Simulation summary

compound; space group; system; method; remark; result; expt.
LaNiBi2; P4/nmm, tetragonal; -; HSE; -; enthalpy of formation -0.69 eV per atom; -
TePI; P3m1; -; vdW-DF3-opt1; -; calculated electronic band gap 0.77 eV; -
EuZn; P4/mmm, tetragonal; -; GGA-PBEsol; -; V/N 24.3 Å^3/atom; EuZn (Pm-3m): volume 27.61 Å³/atom (diffraction)
ordered Ge0.5Si0.5C; R3m, rhombohedral; -; LAK; doubtful: it includes the strain energy of another functional's geometry; enthalpy of formation 0.04 eV per atom; -
wurtzite-kesterite AZTS; -; -0.75% biaxial strain parallel to (001); r²SCAN; -; "strain energy per atom 0.647 meV per atom; average in-plane stress (tensile positive) -0.598 GPa"; -
monoclinic nickel diphosphide; -; biaxially strained by +3% in the (010) plane, cell otherwise fixed; GAM; -; lowest zone-center optical phonon frequency (negative if imaginary) 130.1 cm⁻¹; -
KHBr2; R-3m, rhombohedral; under uniaxial strain of -3.6% in the [1-100] direction, other dimensions fixed; PET-OMat-S (machine-learned potential); -; "strain energy per atom 1.696 meV per atom; applied uniaxial stress (σ > 0 for tension) -0.391 GPa"; -
La2InSi; P4/mmm; -; GGA-PBEsol; -; "C13 43.74 GPa; C33 84.77 GPa; C44 32.21 GPa; isotropically averaged Drude plasma energy 3.835 eV; Drude ħω_p (ab-plane component) 3.762 eV; unscreened plasma frequency along c 3.977 eV"; -